DFT results

Crystal  Symmetry  System  expt.  Functional  Remark  Result
rocksalt silver(I) bromide  -  -  volume 24.04 Å³/atom (diffraction)  GGA-PBE  -  cell volume per atom 25 Å³/atom
scandium monoselenide  -  film with its surfaces parallel to the (110) planes, about 12 Å thick, with Te for the outermost Se  -  DFT-LDA  -  E<sub>vac</sub> − E<sub>F</sub> 3.8 eV
Ca2SiCO6  R32  Na substituting for Ca, 25% Na  -  GGA-PBE  -  unit-cell parameter a 5.304 Å; unit cell dimension c 17.15 Å; mean distance between the dopant and its 6 nearest neighbours 2.504 Å; ΔV/V (per-atom volumes) 2.537 %
lithium bismuthide  -  film with its surfaces parallel to the (0001) planes, about 8 Å thick, with Ag for the outermost Li  -  HSE03  -  E<sub>vac</sub> − E<sub>F</sub> 3.4 eV
MoW<sub>5</sub>  Cmmm  (010)-oriented surface, 9.0 Å film  -  SevenNet-0 (machine-learned potential)  -  surface energy 3.3 J/m^2
Al3PAs2  Imm2  neutral Al-on-As antisite, 30-atom cell  -  r²SCAN+D3(BJ)  doubtful  net μ<sub>spin</sub> per cell 2 Bohr magnetons
Ge<sub>2</sub>Sc<sub>2</sub>Te<sub>5</sub>  Cm  -  -  PW91  doubtful: it includes the strain energy of another functional's geometry  E<sub>form</sub> -0.7 eV/atom
Al<sub>3</sub>AsIn<sub>2</sub>P<sub>4</sub>  R3m  Ge-for-In substitution (next to 4 P), 1 in 8  -  GGA-PBEsol  doubtful  net μ<sub>spin</sub> per cell 0.149 Bohr magnetons; maximum site-projected spin moment 0.018 Bohr magnetons
Ge<sub>3</sub>LaRh  I4mm  (100)-oriented surface, 8.8 Å film  -  vdW-DF-C09  -  D(E) averaged from about 0.2 eV below to about 0.2 eV above E<sub>F</sub> 0.489 states/eV per atom
YGa2  P6/mmm  -  volume 21.10 Å³/atom (diffraction)  GGA-PBE  -  cell volume per atom 21 Å³/atom
AlAs<sub>2</sub>Ga<sub>2</sub>P  Pm  neutral As on the P site (next to 3 Al and 1 Ga), 24-atom cell  -  GGA-PBEsol  -  avg. 1NN radial relaxation around the defect (+ outward, − inward) 0.055 Å; largest atomic shift in the host crystal 0.064 Å
Cu  -  (111) film, about 10 Å thick, with Ni for the outermost Cu  -  PW91  -  D(E) averaged from about 0.2 eV below to about 0.2 eV above E<sub>F</sub> 0.967 states/eV per atom; spin polarization around the Fermi energy -41.80 %; maximum site-projected spin moment 0.295 Bohr magnetons
scandia  R-3c  (0001)-oriented surface, 4.7 Å film  -  GGA-PBE  -  conduction band minimum below the vacuum level 1.4 eV
Zr2CN  R-3m  (11-20) surface, 6.5 Å film  -  r²SCAN  -  D(E) averaged from about 0.2 eV below to about 0.2 eV above E<sub>F</sub> 0.492 states/eV per atom
gold  -  (001)-oriented surface, 14.6 Å film  Au (fcc, Fm-3m): mean surface energy 1.4 J/m² (solid surface tension)  PET-OMAD-S (machine-learned potential)  -  surface energy 1.2 J/m^2
δ-hafnium mononitride  -  (001)-oriented surface, 11.2 Å film  -  GGA-PBEsol  -  average nearest-neighbor distance ⟨d<sub>NN</sub>⟩ 2.203 Å; film thickness t from the outermost nuclear positions 9.139 Å; minimum nearest-neighbour distance 2.139 Å